PET-OMat-S (machine-learned potential) run on FeSi-type manganese silicide, under biaxial strain of -1.5% in the (001) plane finished: atomic volume = 11.3 Å3/atom [lab value: unstrained MnSi (P213): volume = 11.82 Å³/atom (diffraction)]
PBEsol run on Ru2SrBaO6 [Imm2, #44] finished: atomic volume = 12.3 Å3/atom
PET-OMat-S+D3(BJ) (machine-learned potential) run on SnPbAs2 [R3m, #160] finished: softest optical mode frequency at q = 0 (negative if unstable) = 22.55 cm⁻¹
MS2 run on MgCe [Pm-3m, #221], ε_[001] = +2.4%, uniaxial (remark: without LO-TO splitting) finished: highest optical phonon frequency at Γ = 228 cm⁻¹
PBE+D3(BJ) run on Cu2Mg [P6/mmm, #191] finished: atomic volume = 13.8 Å3/atom [lab value: Cu2Mg (Fd-3m): volume = 14.42 Å³/atom (diffraction)]
r²SCAN run on pyrochlore lanthanum zirconium oxide, +4.5% [001] uniaxial strain, lateral dimensions fixed (remark: doubtful) finished: directional harmonic mean hole mass ⟨1/mh*⟩⁻¹ = 0.832 m_e
r²SCAN run on rock-salt HfN [Fm-3m] finished: elastic stiffness coefficient c44 = 126.8 GPa, Poisson's ratio (Hill) = 0.258, vL (polycrystal) = 6.092 km s⁻¹, polycrystalline transverse sound velocity = 3.479 km s⁻¹, θD from the mean sound velocity = 510.3 K [lab value: C44 = 150 GPa (rock salt), Poisson's ratio = 0.25 (cubic), Debye temperature = 291 K (NaCl type, 298 K, diffraction, X-ray Debye-Waller factors)]
r²SCAN+SOC run on ZrZnCSe [P3m1, #156] finished: ΔHf = -0.09 eV/atom
PBEsol run on CaMg2N2 (calcium magnesium nitride) [P-3m1, #164] finished: directional harmonic mean hole mass ⟨1/mh*⟩⁻¹ = 0.456 m_e, G_VRH = 77.68 GPa, Young's modulus (Voigt–Reuss–Hill average) = 187.9 GPa, elastic stiffness coefficient c11 = 223.4 GPa, elastic stiffness coefficient c12 = 66.58 GPa
PBE run on wurtzite gallium mononitride, ε_[0001] = -0.5%, uniaxial finished: calculated band gap = 2.01 eV [lab value: unstrained GaN (wurtzite, P63mc): band gap = 3.4 eV (optical)]
PBEsol run on V2HfN3 [I4/mmm, #139] finished: density = 9.217 g/cc, average nearest-neighbor distance = 2.010 Å, lattice parameter a = 3.008 Å, unit-cell parameter c = 12.84 Å, average of the 6 shortest interatomic distances from the V site = 2.132 Å
optB86b-vdW run on TiSi (titanium monosilicide) [Cmmm, #65], under biaxial strain of -1% in the (010) plane (remark: without LO-TO splitting) finished: highest optical phonon frequency at Γ = 368 cm⁻¹
PBE+D3(BJ) run on VSn2NbS8 [P2/m] finished: ΔHf = -0.72 eV/atom
PBEsol run on B20 cobalt monosilicide [P2_13, #198], under biaxial strain of +1.6% in the (111) plane (remark: without LO-TO splitting) finished: highest optical phonon frequency at Γ = 436 cm⁻¹ [lab value: unstrained CoSi (P213): highest zone-centre phonon = 420 cm⁻¹ (single crystal, infrared reflectivity)]
PBEsol run on SnGe5N8 [I-4] finished: lattice parameter a = 6.902 Å, unit-cell parameter c = 6.970 Å, density = 5.939 g/cc, average nearest-neighbor distance = 1.855 Å
PBE run on IrCo4Si10 [C2/m, #12] finished: ΔHf = -0.46 eV/atom
PBE0 run on BaCO3 (barium carbonate) [C2/m, #12] finished: calculated Eg (direct) = 6.998 eV
r²SCAN+D3(BJ) run on ordered MoS1.75Se0.25 [Cm, #8], ε_[010] = +1%, uniaxial finished: calculated Eg (direct) = 1.495 eV
PBE run on Bi4MnCrEu2 [Imm2, #44] finished: ΔHf = -0.32 eV/atom
PBE+D3(BJ) run on PtPdTe2 [C2/m, #12] finished: density of states N(E) averaged over approximately EF ± 0.2 eV = 0.519 states/eV per atom
LDA run on ordered Ge0.5Si0.5O2 [I4_1md, #109] (remark: doubtful: it includes the strain energy of another functional's geometry) finished: ΔHf = -2.57 eV/atom
PBEsol run on Ti2MgSrO6 [P4mm, #99] finished: softest optical mode frequency at q = 0 (negative if unstable) = 126.2 cm⁻¹, average ε∞ = 4.996, zero-frequency electronic refractive index (directional average) = 2.235, birefringence n∥ − n⊥ relative to the optic axis = -0.104
MACE-MPA-0+D3(BJ) (machine-learned potential) run on K2SeBr6 (potassium hexabromoselenate(IV)) [Fm-3m, #225], ε_[110] = -1%, uniaxial finished: atomic volume = 32.1 Å3/atom [lab value: unstrained K2SeBr6 (Fm-3m): volume = 30.91 Å³/atom (diffraction)]
PET-OMat-S (machine-learned potential) run on AlVCSi [R3m, #160] finished: G_VRH = 85.20 GPa, Young's modulus (Voigt–Reuss–Hill average) = 215.3 GPa, elastic stiffness coefficient c11 = 245.6 GPa, elastic stiffness coefficient c12 = 92.60 GPa, elastic stiffness coefficient c13 = 94.41 GPa, elastic stiffness coefficient c33 = 320.9 GPa